titanium aluminum chloride (TiAl2Cl8) (C2/c, No. 15)
functional: r²SCAN+D3(BJ)
a: 17.04 angstrom
lattice constant b: 7.504 angstrom
unit-cell parameter c: 11.76 angstrom

MgRu2Al3, (110) film, about 9 Å thick (on the ordered crystal's own axes)
functional: DFT (LDA)
work function φ: 4.6 eV

Pt-Ni-Cu compound Pt2NiCu3 (I4_1/amd, No. 141), (0 0 1) slab, film thickness 16.5 Å
functional: hybrid DFT (HSE06)
mean density of states in a window of roughly ±0.2 eV centred on EF: 0.431 states/eV per atom

HgZn3S3Te (Cm, No. 8), neutral sulfur vacancy defect (site 3 of 3), 32-atom supercell, elemental reference states
functional: hybrid DFT (HSE06)
remark: doubtful: it includes the strain energy of another functional's geometry
E_f: 3.4 eV

In2GaAlNP3 (Cm, No. 8)
functional: hybrid DFT (HSE06)
remark: doubtful: it includes the strain energy of another functional's geometry
mixing energy relative to Ga3AlNP3 and In3AlNP3 in the R3m structure: -48.60 meV/atom

Nb2Pt2S7Br (Cm, No. 8), dopants on nearby sites
functional: rev-vdW-DF2
remark: doubtful: the average over energy may be far from the value at the Fermi level itself, and can even change the other way
mean density of states in a window of roughly ±0.4 eV centred on EF: 0.389 states/eV per atom

Sr-Ir-In compound SrIr2In2 (P4/nmm, No. 129)
functional: DFT (r2SCAN)
volume per atom: 23 Å³/atom

Ti5Al2C2N (R-3m, No. 166), niobium-for-titanium substitution (next to 3 C), 1 out of 20
functional: DFT (r2SCAN)
substitution energy E_sub: 0.4 eV

WTi2VC4 (R3m), (11-20) surface, 7.5 Å film
functional: hybrid DFT (HSE06)
remark: doubtful: it includes the strain energy of another functional's geometry
surface energy: 3.3 J m⁻²

zinc blende ZnSe (F-43m, No. 216), nickel-for-zinc substitution, doped with 6.25% nickel
functional: DFT-PBEsol
computed width of the largest electronic gap close to EF: 0.623 eV
computed energy separation between the highest filled and lowest empty states: 0.000 eV
experiment: undoped ZnSe (cubic, F-43m): band gap 2.6 eV

U-Os compound UOs2 (P6_3/mmc, No. 194)
functional: DFT (r2SCAN)
volume per atom: 17 Å³/atom
experiment: UOs2 (Fd-3m): volume 17.68 Å³/atom (diffraction)

Hf5S6Se4 (C2/m, No. 12), 2D sheet, 2 monolayers
functional: HSE06+D3(BJ)
remark: doubtful
electron effective mass m*: 0.44 m₀

La2NiAl4Ge2 (I4/mmm), (101) surface, 12.4 Å film
functional: DFT-PBEsol
mean density of states in a window of roughly ±0.2 eV centred on EF: 0.431 states/eV per atom

rock salt cerium antimonide, bismuth-for-antimony substitution, 1 out of 16
functional: DFT-PBEsol
mean density of states in a window of roughly ±0.4 eV centred on EF: 4.469 states/eV per atom
spin polarization near the Fermi level: 66.78 %
total spin moment ms of the cell: 12.58 Bohr magnetons
maximum site-projected spin moment: 0.729 Bohr magnetons

ilmenite-type zinc metasilicate, (11-20) slab, film thickness 4.8 Å
functional: hybrid DFT (HSE06)
CBM depth below vacuum: 3.4 eV

Sc2Mo2C3 (C2/m), (001) surface, 10.3 Å film
functional: DFT (LDA)
work function φ: 3.9 eV